[r2SCAN shifted to the HSE06 gap] monoclinic O6P2Pd (C2/c): long-wavelength index of refraction = 1.69, ε_inf = 2.86, optical constant n at 589 nm = 1.71, double refraction at long wavelengths = 0.140, birefringence Δn at 589 nm = 0.158, Abbe number Vd = 40
[r2SCAN shifted to the HSE06 gap] orthorhombic Dy3GaS6 (Cmc21): long-wavelength index of refraction = 2.43, ε_inf = 5.89, optical constant n at 589 nm = 2.55, double refraction at long wavelengths = 0.050, birefringence Δn at 589 nm = 0.057, Abbe number Vd = 15
[r2SCAN shifted to the HSE06 gap] hexagonal LaSF (lanthanum fluorosulfide) (P-6m2): long-wavelength index of refraction = 2.25, ε_inf = 5.08, optical constant n at 589 nm = 2.37, double refraction at long wavelengths = 0.064, birefringence Δn at 589 nm = 0.068, direct-transition absorption onset at α = 1 × 10⁴ cm⁻¹ = 2.59 eV; vs experiment: LaSF (tetragonal, PbFCl type, P4/nmm): refractive index = 2.06 (least principal value, immersion)
[r2SCAN+rVV10 shifted to the HSE06 gap] monoclinic C8H6FNO (P21): long-wavelength index of refraction = 1.75, ε_inf = 3.08, optical constant n at 589 nm = 1.80, double refraction at long wavelengths = 0.325, birefringence Δn at 589 nm = 0.363, Abbe number Vd = 21
[r2SCAN shifted to the HSE06 gap+SOC] BIBO (bismuth triborate): long-wavelength index of refraction = 1.82, ε_inf = 3.33, optical constant n at 589 nm = 1.86, double refraction at long wavelengths = 0.131, birefringence Δn at 589 nm = 0.142, Abbe number Vd = 35; vs experiment: refractive index = 1.9518 (at 589 nm, greatest principal value), electronic permittivity = 2.9 (monoclinic, single crystal, along b, 300 K, polarized IR reflectivity)
[r2SCAN shifted to the HSE06 gap] rhombohedral AgAl3F12K2 (R-3m): long-wavelength index of refraction = 1.40, ε_inf = 1.96, optical constant n at 589 nm = 1.41, double refraction at long wavelengths = 0.002, birefringence Δn at 589 nm = 0.001, Abbe number Vd = 110
[r2SCAN shifted to the HSE06 gap] Sr3OS2 (C2/c): long-wavelength index of refraction = 2.02, ε_inf = 4.06, optical constant n at 589 nm = 2.08, double refraction at long wavelengths = 0.020, birefringence Δn at 589 nm = 0.022, Abbe number Vd = 20
[r2SCAN+rVV10 shifted to the HSE06 gap] monoclinic FeFrS2 (C2/c): long-wavelength index of refraction = 2.18, ε_inf = 4.75, optical constant n at 589 nm = 2.35, double refraction at long wavelengths = 0.279, birefringence Δn at 589 nm = 0.380, Abbe number Vd = 6.9
[r2SCAN shifted to the HSE06 gap] tetragonal BaK2O4Ru (I-4m2): long-wavelength index of refraction = 2.07, ε_inf = 4.29, optical constant n at 589 nm = 2.00, double refraction at long wavelengths = 0.331, birefringence Δn at 589 nm = 0.417, direct-transition absorption onset at α = 1 × 10⁴ cm⁻¹ = 1.61 eV
[r2SCAN shifted to the HSE06 gap] triclinic Al2MgO16Si6 (P1): long-wavelength index of refraction = 1.49, ε_inf = 2.23, optical constant n at 589 nm = 1.50, double refraction at long wavelengths = 0.007, birefringence Δn at 589 nm = 0.007, Abbe number Vd = 83
[r2SCAN+rVV10 shifted to the HSE06 gap] trigonal Br3CsHg (P3121): long-wavelength index of refraction = 2.01, ε_inf = 4.04, optical constant n at 589 nm = 2.15, double refraction at long wavelengths = 0.066, birefringence Δn at 589 nm = 0.077, direct-transition absorption onset at α = 1 × 10⁴ cm⁻¹ = 2.54 eV
[r2SCAN+rVV10 shifted to the HSE06 gap] CsSr2PuCl8 (Pmmm): long-wavelength index of refraction = 1.67, ε_inf = 2.80, optical constant n at 589 nm = 1.69, double refraction at long wavelengths = 0.018, birefringence Δn at 589 nm = 0.019, Abbe number Vd = 55
[r2SCAN+rVV10 shifted to the HSE06 gap] AuN2Te (P-1): long-wavelength index of refraction = 2.59, ε_inf = 6.71, optical constant n at 589 nm = 3.17, double refraction at long wavelengths = 0.896, birefringence Δn at 589 nm = 1.995, direct-transition absorption onset at α = 1 × 10⁴ cm⁻¹ = 1.93 eV
[r2SCAN shifted to the HSE06 gap] triclinic Na4PbO4 (sodium orthoplumbate) (P-1): long-wavelength index of refraction = 1.80, ε_inf = 3.25, optical constant n at 589 nm = 1.91, double refraction at long wavelengths = 0.091, birefringence Δn at 589 nm = 0.106, Abbe number Vd = 7.7
[r2SCAN shifted to the HSE06 gap] tetragonal spinel lithium zinc niobate: long-wavelength index of refraction = 2.04, ε_inf = 4.15, optical constant n at 589 nm = 2.08, double refraction at long wavelengths = 0.005, birefringence Δn at 589 nm = 0.009, Abbe number Vd = 31
[r2SCAN+rVV10 shifted to the HSE06 gap] triclinic C24H16FeN10Se2 (P-1): long-wavelength index of refraction = 2.00, ε_inf = 4.02, optical constant n at 589 nm = 2.14, double refraction at long wavelengths = 0.354, birefringence Δn at 589 nm = 0.467, direct-transition absorption onset at α = 1 × 10⁴ cm⁻¹ = 2.54 eV
[r2SCAN shifted to the HSE06 gap] hexagonal CdOSSr (P63mc): long-wavelength index of refraction = 2.09, ε_inf = 4.36, optical constant n at 589 nm = 2.18, double refraction at long wavelengths = 0.055, birefringence Δn at 589 nm = 0.068, Abbe number Vd = 15
[r2SCAN+rVV10 shifted to the HSE06 gap] triclinic Br6CuRbY (P1): long-wavelength index of refraction = 1.86, ε_inf = 3.44, optical constant n at 589 nm = 2.04, double refraction at long wavelengths = 0.148, birefringence Δn at 589 nm = 0.282, direct-transition absorption onset at α = 1 × 10⁴ cm⁻¹ = 2.25 eV
[r2SCAN shifted to the HSE06 gap] tetragonal NaNp5S8 (I-4): long-wavelength index of refraction = 2.84, ε_inf = 8.07, optical constant n at 589 nm = 3.64, double refraction at long wavelengths = 0.047, birefringence Δn at 589 nm = 0.368, direct-transition absorption onset at α = 1 × 10⁴ cm⁻¹ = 1.96 eV
[r2SCAN+rVV10 shifted to the HSE06 gap] monoclinic OSb2Te2 (C2/m): long-wavelength index of refraction = 3.97, ε_inf = 15.8, optical constant n at 589 nm = 5.05, double refraction at long wavelengths = 0.297, birefringence Δn at 589 nm = 1.694, direct-transition absorption onset at α = 1 × 10⁴ cm⁻¹ = 0.57 eV
[r2SCAN+rVV10 shifted to the HSE06 gap] rhombohedral C20H13I (R-3): long-wavelength index of refraction = 1.90, ε_inf = 3.59, optical constant n at 589 nm = 1.95, double refraction at long wavelengths = 0.195, birefringence Δn at 589 nm = 0.210, Abbe number Vd = 22
[r2SCAN shifted to the HSE06 gap] β-Ba3Ge4 (P42/mnm): long-wavelength index of refraction = 4.12, ε_inf = 17.0, optical constant n at 589 nm = 3.48, double refraction at long wavelengths = 0.003, birefringence Δn at 589 nm = 0.617, direct-transition absorption onset at α = 1 × 10⁴ cm⁻¹ = 0.54 eV
[r2SCAN shifted to the HSE06 gap] monoclinic LaS6Sc3 (P21/m): long-wavelength index of refraction = 2.70, ε_inf = 7.29, optical constant n at 589 nm = 2.99, double refraction at long wavelengths = 0.042, birefringence Δn at 589 nm = 0.058, direct-transition absorption onset at α = 1 × 10⁴ cm⁻¹ = 2.21 eV
[r2SCAN shifted to the HSE06 gap] orthorhombic La7O7Se5V (Cmcm): long-wavelength index of refraction = 2.27, ε_inf = 5.17, optical constant n at 589 nm = 2.38, double refraction at long wavelengths = 0.112, birefringence Δn at 589 nm = 0.155, direct-transition absorption onset at α = 1 × 10⁴ cm⁻¹ = 2.35 eV